Computed values

1. Ag2HgSiTeS3 in Cm: r2SCAN+rVV10 rigidity modulus 15 GPa, modulus of elasticity in tension 42 GPa
2. ZrHfC in C2/m, no. 12: r2SCAN elongation of the Wulff shape 1, ECS flatness 1.3, average surface energy of the equilibrium crystal shape 1.929 J m-2, 5 nm particle formation energy -0.445 eV per atom, Wadell sphericity of the Wulff polyhedron 0.87
3. Zn2Si2AsP3 in C2: r2SCAN density 3.78 g/cm3, energy above the lowest-energy combination of other phases 4 meV atom⁻¹, cohesive energy (E_coh) 3.53 eV per atom
4. Au₈Cu₄Sr in I4/mmm, no. 139, (1 0 0) surface plane: r2SCAN surface energy per unit area 0.98 J m-2
5. ScPt2In2 in Pmmn: r2SCAN+rVV10 cell volume per atom 19.9 Å³/atom
6. Ca₄As₂S in I4/mmm, no. 139: HSE06 calculated lowest direct bandgap 1.33 eV, calculated E_g^SOC 1.29 eV, density 2.86 g/cm3, energy above the lowest-energy combination of other phases 227 meV atom⁻¹
7. Hf2Pt3Zn in P4mm: r2SCAN bulk modulus 184 GPa
8. InY₃C in Pm3̄m, no. 221, (1 1 0) surface plane: r2SCAN surface energy per unit area 1.40 J m-2
9. Y₂CI₂ in R3̄m, no. 166: HSE06+D3 enthalpy of formation -1.22 eV per atom
10. ZnCuAgGeS₄ in I4̄, no. 82: HSE06 cell volume per atom 20.3 Å³/atom
11. Sn₂Ge₂O₇ in P1̄, no. 2: HSE06 calculated lowest direct bandgap 3.11 eV
12. BeFe₂ in I4/mmm, no. 139: r2SCAN bulk modulus 154 GPa
13. In₃CuSb₂Te₂ in P4̄m2, no. 115: r2SCAN electronic part of the relative permittivity at the r²SCAN level 14.88
14. GeAs in C2/m, no. 12: r2SCAN calculated VBM–CBM gap 1.10 eV [expt.: band gap = 0.8 eV (monoclinic layered, single crystal, 77 K, scanning tunnelling spectroscopy)]
15. BiSb₇Te₁₂ in C2/m, no. 12, Mg at an interstitial site (Mgᵢ): a hydrogen-like model (on r2SCAN+rVV10's band mass) (remark: a hydrogen-like estimate) donor ionization energy ΔE_D from the conduction band edge 0.00 eV, deepest defect level measured from the nearest band edge 0.00 eV
16. Li2Pb5Cl12 in C2/m, (001) surface: band alignment in G0W0 (on r2SCAN's bands) (remark: about 0.3 eV more on a face of like energy) IP (G0W0) 7.89 eV, electron affinity χ of the lowest-energy surface from G_0W_0 2.90 eV
17. PdLa₂BaO₅ in P4/mbm, no. 127: r2SCAN bulk modulus 124 GPa
18. Ru₄Fe₂Y₃ in P1̄, no. 2: r2SCAN+rVV10 bulk modulus 148 GPa
19. FeKF₃ in Cmmm, no. 65: r2SCAN+U rigidity modulus 26 GPa, modulus of elasticity in tension 69 GPa
20. BaZn2O3 in Cmc21: HSEsol enthalpy of formation -1.98 eV per atom
21. CuAs₂O₆ in C2/m, no. 12, (0 0 1) surface plane: r2SCAN+U (remark: may be polar) surface energy per unit area 1.34 J m-2
22. PdBa₃Sb₂ in Pnma, no. 62: r2SCAN+rVV10 net magnetic moment μ 0.00 Bohr magnetons per atom
23. CdBa₂As₂ in Ibam, no. 72: r2SCAN+rVV10 enthalpy of formation -1.13 eV per atom
24. A15 Ta3Au in Pm-3n, (321) surface: r2SCAN surface energy per unit area 2.54 J m-2